At the DFT-HSE06 level, Se3 Sr2 (space group I4_1md, #109) (at 1 GPa) shows a calculated direct band gap of 1.265 eV. At the HISS level, stannite-type CZGSe shows a calculated direct band gap of 1.416 eV. In experiments on Cu2ZnGeSe4 (I-4), the band gap is 1.38 eV (powder, diffuse reflectance). At the DFT-HSE06 level, Cs1 K1 Se1 (space group R-3m, #166) shows a calculated direct band gap of 2.961 eV. At the B3LYP level, H1 Te1 Tl1 (space group P-1, #2) (-0.8% biaxial strain in the (100) plane) (remark: doubtful) shows a calculated direct band gap of 1.036 eV. At the DD-r2SCANH level, Al1 Li1 Mg2 O4 (space group I-42m, #121) shows a calculated direct band gap of 8.291 eV. According to DSH, Al2 In1 P3 (space group I-4m2, #119) (+1% uniaxial strain along [001]) has a calculated direct band gap of 2.693 eV. At the DD-RSH-CAM level, AgAlS2 (silver aluminium sulfide) (space group Pna2_1, #33) (at 6 GPa) shows a calculated direct band gap of 4.217 eV. Experiment gives AgAlS2 (chalcopyrite, I-42d) at ambient pressure a band gap of 3.13 eV. According to DFT-r2SCAN, Mg2 Pb1 Se1 Te3 Zn1 (space group Amm2, #38) has a calculated direct band gap of 1.349 eV. According to DFT (LDA), InS (indium monosulfide) (space group Pnnm, #58) (+1.6% biaxial strain in the (001) plane, other dimensions held) (remark: doubtful: the result may owe much to the strain of another method's geometry) has a calculated direct band gap of 1.579 eV. When unstrained InS (orthorhombic, Pnnm) is measured, the smallest direct gap is 2.58 eV (single crystal, 10 K, optical absorption). At the DFT-HSE06 level, YSc3In2N6 (space group P3m1) (+4.5% biaxial strain in the (10-10) plane, other dimensions held) shows a calculated direct band gap of 1.951 eV, a strain-induced change in total energy of 67.69 meV per atom and an average in-plane stress (tensile positive) of 17.78 GPa. According to LAK, Ba4As2BrI (space group R-3m) has a calculated direct band gap of 1.544 eV. At the AM05+SOC level, H6 Ir1 Rb1 Sr1 (space group F-43m, #216) (on the lattice of CsSrIrH6) shows a calculated direct band gap of 2.800 eV. At the DFT-PBEsol level, Au1 Cs2 Cu1 Se2 (space group C2/m, #12) shows a calculated direct band gap of 1.359 eV. According to DFT-HSE06, InGa2AlAs4 (space group I-4) has a calculated direct band gap of 1.432 eV. According to MGGAC, Hf1 O1 Se1 (space group P4/nmm, #129) (on the lattice of HfOS) has a calculated direct band gap of 1.241 eV. According to DFT-HSE06, Mg2CdZnTe4 (space group P-42m) has a calculated direct band gap of 2.396 eV. According to DFT-HSE06, As1 B5 P3 Sb1 (space group R3m, #160) (+1.8% shear strain between [1-100] and [0001]) has a calculated direct band gap of 2.471 eV, a strain-induced change in total energy of 1.691 meV per atom and a σ_shear of 2.271 GPa. At the TASK level, GaAl3N4 (space group C2/m) (at 12 GPa) shows a calculated direct band gap of 5.798 eV. In the lab, GaAl3N4 (alloy, P63mc) shows a band gap of 5.2 eV (film, doped, 295 K, photoluminescence). At the DFT-PBEsol level, Rb1 Se1 Te1 Y1 (space group R3m, #160) shows a calculated direct band gap of 2.106 eV. At the DFT-HSE06 level, Br1 Cl1 H2 O2 Pb1 Sr1 (space group Cm, #8) (+1% uniaxial strain along [100]) shows a calculated direct band gap of 4.423 eV. At the HISS level, Cd2 Hg1 Mg1 Te4 (space group P-42m, #111) (at 4 GPa) shows a calculated direct band gap of 2.044 eV. According to DFT-HSE06, Al1 As1 Ga1 Sb1 (space group Pmm2, #25) (-1% biaxial strain in the (001) plane) has a calculated direct band gap of 1.027 eV. At the DD-RSH-CAM level, Bi1 K1 Sr1 (space group F-43m, #216) shows a calculated direct band gap of 1.647 eV. According to DFT-PBEsol, Ge1 Si2 (space group I-4m2, #119) (-3% biaxial strain in the (001) plane) (remark: doubtful: the gap is so narrow that the bands may be crossed or inverted) has a calculated direct band gap of 0.620 eV.